{"compound": "NiAgCu5", "space_group": "R3m", "system": "biaxial ε∥ = +2%, (0001) plane", "method": "SevenNet-l3i5 (machine-learned potential)", "atomic volume [Å^3/atom]": 13}
{"compound": "C28H16N2", "space_group": "C2/c", "method": "vdW-DF2", "atomic volume [Å^3/atom]": 10, "measured": "volume = 10.38 Å³/atom (190 K, diffraction)"}
{"compound": "Cu4AlInS6", "space_group": "Cm", "system": "uniaxially strained by -2% along [001]", "method": "HISS", "atomic volume [Å^3/atom]": 19}
{"compound": "YIrAgAl5", "space_group": "C2/m", "system": "uniaxially strained by -1% along [010]", "method": "r2SCAN", "atomic volume [Å^3/atom]": 18}
{"compound": "Sr2Bi2O2Se3", "space_group": "C2/m", "system": "at a pressure of 6 GPa", "method": "PBEsol", "atomic volume [Å^3/atom]": 22, "measured": "Sr2Bi2O2Se3 (P21/c) at ambient pressure: volume = 24.33 Å³/atom (295 K, diffraction)"}
{"compound": "orthorhombic palladium monogermanide", "method": "r2SCAN", "atomic volume [Å^3/atom]": 16, "measured": "volume = 15.75 Å³/atom (diffraction)"}
{"compound": "ZrCo6Ge4Si2", "space_group": "P-6m2", "system": "+2% biaxial strain in the (0001) plane", "method": "PBEsol", "atomic volume [Å^3/atom]": 13}
{"compound": "Mg2LuSbO6", "space_group": "C2/m", "method": "MACE-MPA-0 (machine-learned potential)", "atomic volume [Å^3/atom]": 12}
{"compound": "MnAl6Si2", "space_group": "P-62m", "method": "MACE-MPA-0 (machine-learned potential)", "atomic volume [Å^3/atom]": 15}
{"compound": "silicon(IV) selenide (SiSe2)", "space_group": "P6_3/mmc", "method": "rev-vdW-DF2", "atomic volume [Å^3/atom]": 20, "measured": "SiSe2 (Ibam): volume = 28.28 Å³/atom (diffraction)"}
{"compound": "Re5Ni", "space_group": "P4/mmm", "method": "PBEsol", "atomic volume [Å^3/atom]": 14}
{"compound": "InFeGaF6", "space_group": "C2", "method": "r²SCAN+rVV10", "atomic volume [Å^3/atom]": 16}
{"compound": "SnMoSe4", "space_group": "C2/m", "method": "r²SCAN+rVV10", "atomic volume [Å^3/atom]": 25}
{"compound": "HfZrW2Si4", "space_group": "Pmmm", "method": "r2SCAN", "atomic volume [Å^3/atom]": 16}
{"compound": "Zn3PdGa2Al3", "space_group": "P-62m", "method": "r2SCAN", "atomic volume [Å^3/atom]": 16}
{"compound": "SeTe", "space_group": "C2/m", "method": "optPBE-vdW", "atomic volume [Å^3/atom]": 32}